Simulation summary

r²SCAN gives Al3PAs2 [Imm2, #44] a hole mass (harmonic mean over directions) of 0.301 m_e.
GW (G0W0 from PBEsol) predicts that WMoSe2S2 [P3m1] (2 + 2 superlattice) has a computed band gap of 1.1 eV. Measurements on WMoSe2S2 (alloy, P63/mmc) find an optical gap of 1.74 eV (nanostructure, UV-Vis absorbance).
HSE predicts that a sheet of SnS2 (two layers, turned 180°, S over a deeper S) has an ionization energy of 7.3 eV.
PET-OMAD-S (machine-learned potential) predicts that ordered Li2InSb0.5As0.5 [P4/mmm, #123] (superlattice with 1/1 periodicity) (remark: doubtful: it relaxed to a cell whose proportions differ from the given one's by over 8%) has a formation energy of -0.4 eV per atom.
HSE06@PBE predicts that BaSrZnMoO6 [F-43m, #216] (superlattice with 1/1 periodicity) has a computed band gap of 4.1 eV.
r2SCAN+rVV10 predicts that NbWS2Te2 [P3m1] (remark: doubtful: it includes the strain energy of another functional's geometry) has a formation energy of -0.6 eV per atom.
PET-OMAD-S (machine-learned potential) predicts that HgZnSiSe4 [I-4, #82] has an elastic constant C44 of 20.57 GPa, a Poisson's ratio (Hill average) of 0.281, a longitudinal speed of sound in a polycrystal of 3.328 km/s, a transverse speed of sound in a polycrystal of 1.835 km/s and an elastic Debye temperature of 210.8 K.
GGA-PBEsol predicts that In2Al2P2BiSb [Pm, #6] (superlattice with 3/3 periodicity) (remark: doubtful: it includes the strain energy of another functional's geometry) has a formation energy of 0.0 eV per atom.